With TASK, we obtain for LuAlTa$_2$O$_8$ (space group P2/m, no. 10) a computed smallest direct gap of 3.547 eV.
With PET-OMAD-S (machine-learned potential), we obtain for PtS$_2$ (platinum disulfide) (space group Fd$\bar{3}$m, no. 227) (remark: without LO-TO splitting) a top optical phonon of 337 cm⁻¹. As measured, PtS2 (P-3m1) has a highest zone-centre phonon of 343 cm⁻¹ (film, Raman).